Calculated properties

| crystal | space group | functional | remark | result | experiment |
|---|---|---|---|---|---|
| Rb2Ge4O7 | P-3m1 | DFT-r2SCAN | - | calculated derivative of the smallest direct gap with respect to ln V -3.57 eV; bulk modulus (K) 48.4 GPa | - |
| Cr5CsS8 | C2/m | DFT-r2SCAN | - | calculated derivative of the smallest direct gap with respect to ln V 2.34 eV; slope of ln(magnetic moment) vs. ln(volume) 0.37; bulk modulus (K) 62.4 GPa | - |
| HfV2O6 | Cm | r2SCAN+U | - | calculated derivative of the smallest direct gap with respect to ln V 0.13 eV; slope of ln(magnetic moment) vs. ln(volume) 0.34; bulk modulus (K) 168 GPa | - |
| MoTe2 | P-6m2 | r2SCAN+rVV10 | - | calculated derivative of the smallest direct gap with respect to ln V 0.00 eV; bulk modulus (K) 30.0 GPa | MoTe2 (P63/mmc): bulk modulus 39.4 GPa (by x-ray diffraction under pressure, on a powder) |
| Y6Sr2BaO12 | P-6 | DFT-r2SCAN | - | calculated derivative of the smallest direct gap with respect to ln V -6.21 eV; bulk modulus (K) 120 GPa | - |
| C24H24O18Yb2 | P-1 | r2SCAN+rVV10 | - | calculated derivative of the smallest direct gap with respect to ln V -0.63 eV; bulk modulus (K) 21.7 GPa | - |
| Ba2PrSbO6 | R-3 | DFT-r2SCAN | 4f levels left out | calculated derivative of the smallest direct gap with respect to ln V -7.95 eV; bulk modulus (K) 132 GPa | - |
| HfMgO3 | R3c | DFT-r2SCAN | - | calculated derivative of the smallest direct gap with respect to ln V -4.44 eV; bulk modulus (K) 171 GPa | - |
| Sr3Mn2O6 | I4/mmm | r2SCAN+U | - | calculated derivative of the smallest direct gap with respect to ln V -0.38 eV; slope of ln(magnetic moment) vs. ln(volume) 0.26; bulk modulus (K) 126 GPa | - |
| SrZr4As6O24 | R-3 | DFT-r2SCAN | - | calculated derivative of the smallest direct gap with respect to ln V -3.51 eV; bulk modulus (K) 45.0 GPa | - |
| Bi2GeO5 | Cmc21 | DFT-r2SCAN | - | calculated derivative of the smallest direct gap with respect to ln V -2.40 eV; bulk modulus (K) 66.0 GPa | - |
| HfBaN2 | I-42d | DFT-r2SCAN | - | calculated derivative of the smallest direct gap with respect to ln V -4.80 eV; bulk modulus (K) 82.3 GPa | - |
| HoKP4O12 | C2/c | DFT-r2SCAN | 4f levels left out | calculated derivative of the smallest direct gap with respect to ln V -4.61 eV; bulk modulus (K) 38.3 GPa | - |
| CrLaOS2 | Pnma | DFT-r2SCAN | - | calculated derivative of the smallest direct gap with respect to ln V 3.66 eV; slope of ln(magnetic moment) vs. ln(volume) 0.30; bulk modulus (K) 97.1 GPa | - |
| GaPO4 | P21 | DFT-r2SCAN | - | calculated derivative of the smallest direct gap with respect to ln V -0.90 eV; bulk modulus (K) 21.8 GPa | - |
| GaSnO2F | P4mm | DFT-r2SCAN | - | calculated derivative of the smallest direct gap with respect to ln V -1.00 eV | - |
| ZnBeSe2 | P-4m2 | DFT-r2SCAN | - | calculated derivative of the smallest direct gap with respect to ln V -5.08 eV; bulk modulus (K) 72.0 GPa | - |
| PtRb2As2 | Cmcm | r2SCAN+rVV10 | - | calculated derivative of the smallest direct gap with respect to ln V 1.62 eV; bulk modulus (K) 23.9 GPa | - |
| NbCo3O8 | Cc | r2SCAN+U | - | calculated derivative of the smallest direct gap with respect to ln V 0.32 eV; slope of ln(magnetic moment) vs. ln(volume) 2.16; bulk modulus (K) 140 GPa | - |
| C12H32N2O20P4Sn6 | P-1 | r2SCAN+rVV10 | - | calculated derivative of the smallest direct gap with respect to ln V 3.58 eV; bulk modulus (K) 23.1 GPa | - |
| V2Zn3O8 | C2/c | DFT-r2SCAN | - | calculated derivative of the smallest direct gap with respect to ln V 2.60 eV; bulk modulus (K) 83.5 GPa | V2Zn3O8 (kagome staircase): bulk modulus 120 GPa (powder, 298 K, XRD compression) |
| ZnErCsTe3 | Cmcm | r2SCAN+rVV10 | 4f levels left out | calculated derivative of the smallest direct gap with respect to ln V 1.00 eV; bulk modulus (K) 22.3 GPa | - |
| PdFeHf2Sb2 | I-42d | DFT-r2SCAN | - | calculated derivative of the smallest direct gap with respect to ln V -1.49 eV; bulk modulus (K) 145 GPa | - |
| MnSb4Se7 | C2/m | r2SCAN+rVV10 | - | calculated derivative of the smallest direct gap with respect to ln V 1.04 eV; slope of ln(magnetic moment) vs. ln(volume) 0.05; bulk modulus (K) 30.6 GPa | - |
| MoYCa2O6 | P21/c | r2SCAN+U | - | calculated derivative of the smallest direct gap with respect to ln V 1.08 eV; slope of ln(magnetic moment) vs. ln(volume) 0.39; bulk modulus (K) 149 GPa | - |
| BiAgO2 | P21/m | r2SCAN+rVV10 | - | calculated derivative of the smallest direct gap with respect to ln V 1.18 eV; bulk modulus (K) 42.3 GPa | - |
| Tm2Na2B2TeO10 | P21/c | DFT-r2SCAN | 4f levels left out | calculated derivative of the smallest direct gap with respect to ln V -3.59 eV; bulk modulus (K) 114 GPa | - |
| Pt3TeS8 | R-3m | r2SCAN+rVV10 | - | calculated derivative of the smallest direct gap with respect to ln V 0.39 eV; bulk modulus (K) 29.2 GPa | - |
| NbInBaO5 | C2/c | DFT-r2SCAN | - | calculated derivative of the smallest direct gap with respect to ln V -4.04 eV; bulk modulus (K) 81.6 GPa | - |
| ScYO2S | P4mm | DFT-r2SCAN | - | calculated derivative of the smallest direct gap with respect to ln V -3.01 eV; bulk modulus (K) 107 GPa | - |
| CuNi2F6 | C2/m | r2SCAN+U | - | calculated derivative of the smallest direct gap with respect to ln V -0.86 eV; slope of ln(magnetic moment) vs. ln(volume) 0.02; bulk modulus (K) 70.0 GPa | - |
| Ba6Sn7S20 | C2/c | r2SCAN+rVV10 | - | calculated derivative of the smallest direct gap with respect to ln V -1.93 eV; bulk modulus (K) 35.3 GPa | - |